[r2SCAN meta-GGA] BaMgPd2Zn (space group I-4m2, tetragonal): electrical resistivity at 300 K = 14.2 uOhm cm
[r2SCAN meta-GGA] cubic BaNbO3: electrical resistivity at 300 K = 10.4 uOhm cm
[r2SCAN meta-GGA] MgTiPtCu (space group F-43m, cubic), cell parameters taken from MgTiPtPd: electrical resistivity at 300 K = 44.1 uOhm cm
[DFT (PBEsol)] HfReSi (space group P-62m, hexagonal): electrical resistivity at 300 K = 44.6 uOhm cm
[DFT (PBEsol)] Ti3VC3N (space group Amm2, orthorhombic): electrical resistivity at 300 K = 21.9 uOhm cm
[DFT (PBEsol)] Ir2RhZn (space group Pmm2, orthorhombic): electrical resistivity at 300 K = 16.2 uOhm cm
[r2SCAN meta-GGA] Sc2PdCuAl4 (space group Amm2, orthorhombic): electrical resistivity at 300 K = 23.4 uOhm cm
[DFT (PBEsol)] TiGe (space group Pnma, orthorhombic), cell parameters taken from TiSi (remark: doubtful): electrical resistivity at 300 K = 20.4 uOhm cm [experimental value: unstrained TiGe (Pnma): resistivity = 152.2 μΩ cm (298 K)]
[DFT (PBEsol)] Nb2H (space group C222, orthorhombic): electrical resistivity at 300 K = 13.5 uOhm cm
[r2SCAN meta-GGA] Y3RuNi2 (space group P4/mmm, tetragonal): electrical resistivity at 300 K = 11.1 uOhm cm
[DFT (PBEsol)] HfTiNbCu (space group P4mm), on the lattice of HfTiNbAu: electrical resistivity at 300 K = 48.0 uOhm cm
[r2SCAN meta-GGA] MgYPdAg (space group F-43m): electrical resistivity at 300 K = 23.3 uOhm cm
[r2SCAN meta-GGA] MoAlSi (space group P3_212, trigonal): electrical resistivity at 300 K = 47.1 uOhm cm
[r2SCAN meta-GGA] TiHfNi (space group Fmmm, orthorhombic), cell parameters taken from TiTaNi: electrical resistivity at 300 K = 82.8 uOhm cm
[r2SCAN meta-GGA] Ta3W5 (space group Pmm2): electrical resistivity at 300 K = 43.0 uOhm cm
[r2SCAN meta-GGA] YZn3Al4 (space group P4/mmm, tetragonal): electrical resistivity at 300 K = 11.9 uOhm cm
[r2SCAN meta-GGA] W3Ti (space group Ama2), on the lattice of W3Mo: electrical resistivity at 300 K = 88.5 uOhm cm
[r2SCAN meta-GGA] HfGe (space group P6_3/mmc, hexagonal), NiAs-type input structure (remark: doubtful: two programs disagree under PBEsol): electrical resistivity at 300 K = 25.8 uOhm cm [experimental value: HfGe (Pnma): resistivity = 160 μΩ cm (polycrystal, 293 K, four-probe)]
[r2SCAN meta-GGA] LaIr2B2 (space group Fddd, orthorhombic): electrical resistivity at 300 K = 48.1 uOhm cm
[DFT (PBEsol)] YAu2Al3 (space group P6/mmm, hexagonal): electrical resistivity at 300 K = 16.5 uOhm cm
[r2SCAN meta-GGA] WRu3 (space group Pm-3m, cubic): electrical resistivity at 300 K = 11.2 uOhm cm
[r2SCAN meta-GGA] LaPdGaAl2 (space group Imm2, orthorhombic): electrical resistivity at 300 K = 25.0 uOhm cm
[DFT (PBEsol)] TiMoCAs (space group P-6m2, hexagonal), cell parameters taken from TiNbCAs: electrical resistivity at 300 K = 56.3 uOhm cm
[DFT (PBEsol)] MgPt2Si2 (space group C2/m, monoclinic): electrical resistivity at 300 K = 21.4 uOhm cm
[DFT (PBEsol)] YV2Ge2 (space group I4/mmm): electrical resistivity at 300 K = 20.9 uOhm cm
[r2SCAN meta-GGA] TiNbGa2 (space group P4/mmm, tetragonal): electrical resistivity at 300 K = 17.3 uOhm cm
[DFT (PBEsol)] Nb4AlSiC2 (space group P-6m2, hexagonal): electrical resistivity at 300 K = 15.2 uOhm cm
[DFT (PBEsol)] ZrTa2VSi2 (space group Cm, monoclinic): electrical resistivity at 300 K = 42.8 uOhm cm
[r2SCAN meta-GGA] Zr2MoMg (space group P4/mmm): electrical resistivity at 300 K = 40.8 uOhm cm
[r2SCAN meta-GGA] SrAlPt2Sn (space group I-4m2): electrical resistivity at 300 K = 14.9 uOhm cm
[r2SCAN meta-GGA] Sr2PdAg (space group P4/mmm, tetragonal): electrical resistivity at 300 K = 15.4 uOhm cm
[r2SCAN meta-GGA] TaMo3N4 (space group P-3m1, trigonal) (remark: doubtful): electrical resistivity at 300 K = 19.9 uOhm cm